Simulation summary

crystal & space group & case & experimental value & theory & remark & result \\
\hline
V$_2$WTiC$_4$ & C2/m & - & - & r2SCAN+D3(BJ) & - & energy of formation -0.57 eV per atom \\
RhPt3 & Pm-3m & +1.2% biaxial strain in the (001) plane & - & LAK & - & density of states within about 0.2 eV of the Fermi level 1.839 states/eV per atom; mean Fermi velocity 3.280 10⁵ m/s; energy relative to the unstrained cell 2.966 meV/atom; mean in-plane stress, positive in tension 2.510 GPa \\
CuNi$_2$Sc$_3$ & P-3m1 & -2.4% (0001) biaxial strain & - & WC & - & density of states within about 0.4 eV of the Fermi level 0.714 states/eV per atom \\
C$_7$H$_9$NO$_2$Se & P1 & +2.4% uniaxial strain parallel to [001] & - & HSE06+D3 & - & volume 10.1 Å³ per atom \\
Ni$_6$RhFe & Fmmm & - & - & MACE-MPA-0 (machine-learned potential) & - & volume 11.6 Å³ per atom \\
LiSeAsTe & Cm & - & - & PET-OMat-S (machine-learned potential) & without LO-TO splitting & top optical phonon 295 cm⁻¹ \\
C$_5$H$_{10}$CdN$_4$O$_4$S$_2$ & P2$_1$2$_1$2$_1$ & pressure: 6 GPa & - & PBEsol+D3(BJ) & doubtful & hole mass (harmonic mean over directions) 2.696 m_e \\
NiMg$_2$ & Fm-3m & - & NiMg2 (P6222): formation enthalpy = -39.57 kJ/mol (calorimetry) & revTPSS & doubtful: it includes the strain energy of another functional's geometry & energy of formation 0.18 eV per atom \\